Calculated properties

In the lab, MnO (Fm-3m) shows a volume of 10.96 Å³/atom (diffraction). When rock-salt MnO is calculated with GGA-PBE (remark: not the ground state), the volume is 11.3 Å³ per atom.
We ran PET-OMat-S (machine-learned potential) on Eu3PBi [P-6m2] and found that its volume is 40.0 Å³ per atom.
When Ga2S2Te [I41md] (at 2 GPa) is calculated with revPBE, the volume is 26.1 Å³ per atom.
We ran r²SCAN on WAs [P63mc] and found that its volume is 17.4 Å³ per atom.
When Fe2LaSbO6 [R32] is calculated with SevenNet-0 (machine-learned potential) (remark: not the ground state), the volume is 12.2 Å³ per atom.
When AlGa3B2N6 [Cm] (at 12 GPa) is calculated with GGA-PBEsol, the volume is 8.9 Å³ per atom.
We ran MACE-MPA-0 (machine-learned potential) on CdSn2CaO4 [Pm] (at 1.5 GPa) and found that its volume is 18.1 Å³ per atom.
We ran PET-OMat-S (machine-learned potential) on CdSiN2 [R3m] and found that its volume is 12.5 Å³ per atom.
When In3P2As [I-4m2] is calculated with DFT-LDA, the volume is 25.4 Å³ per atom.
We ran GGA-PBEsol on WIrO5 [Amm2] (-0.8% (001) biaxial strain) and found that its volume is 12.9 Å³ per atom.
When Ga4PN3 [P-43m] (-1% (111) biaxial strain) is calculated with GGA-PBEsol, the volume is 13.1 Å³ per atom.
When SnSiO4 [Cmmm] (under uniaxial strain of -1% in the [100] direction) is calculated with MACE-MPA-0 (machine-learned potential), the volume is 10.2 Å³ per atom.
We ran PET-MAD-S 1.6 (machine-learned potential) on TiGeO4 [Cmmm] and found that its volume is 9.9 Å³ per atom.
In the lab, Au (P63/mmc) shows a volume of 17.77 Å³/atom (diffraction). We ran SevenNet-l3i5 (machine-learned potential) on 2H-Au and found that its volume is 18.2 Å³ per atom.
In the lab, NbAs (I41md) shows a volume of 17.39 Å³/atom (diffraction). When NbAs [I41md] is calculated with SCAN, the volume is 17.3 Å³ per atom.
We ran GGA-PBEsol on Sn3SiGe4 [R3] (+2% (0001) biaxial strain) and found that its volume is 24.0 Å³ per atom.